DFT results

* CoNiAg4 (No. 123): PBEsol bulk modulus 144 GPa
* LaIrIn2 (Cmcm): LDA density of states within about 0.4 eV of the Fermi level 0.524 states/eV per atom
* Zn3STeSe (No. 9): r²SCAN hole mass (harmonic mean over directions) 0.336 m_e, highest zone-centre vibration of the computed cell 295.2 cm⁻¹, energy of mixing from Zn3SSe2 and Zn3STe2 in the Cc structure 9.047 meV/atom
* NaRhS2 (P-3m1), +2% uniaxial strain along [11-20]: r²SCAN+D3(BJ)-ATM lowest optical phonon at the zone centre (negative if imaginary) 135.6 cm⁻¹, mean electronic relative permittivity 9.676, long-wavelength refractive index (mean over directions) 3.111
* Ba2YZrO6 (C2/m), +1.2% biaxial strain in the (001) plane: PBEsol volume 15.7 Å³ per atom
* Mg3HgS4 (P-43m), +1% biaxial strain in the (110) plane: EV93 mean electronic relative permittivity 4.488, long-wavelength refractive index (mean over directions) 2.118
* Cs2PbCl2At2 (No. 139), at 6 GPa: r²SCAN lowest optical phonon at the zone centre (negative if imaginary) 19.40 cm⁻¹
* Sc2In2Y3N7 (No. 160): PBEsol volume 12.9 Å³ per atom
* Rb2PoI6 (No. 87): SG4 lowest optical phonon at the zone centre (negative if imaginary) 16.46 cm⁻¹, mean electronic relative permittivity 5.223, long-wavelength refractive index (mean over directions) 2.285
* γ-gallium selenide, +1.6% uniaxial strain along [1-100]: HSE06+D3 (remark: doubtful: two programs disagree under rev-vdW-DF2) computed band gap 1.75 eV [experiment: unstrained GaSe (R3m): band gap = 2.0 eV]
* BaSrCa2O2Te2 (P3m1), +3.6% biaxial strain in the (0001) plane, other dimensions held: HSE06 computed band gap 2.86 eV
* SrLu2S4 (No. 227): HSEsol computed smallest direct gap 3.606 eV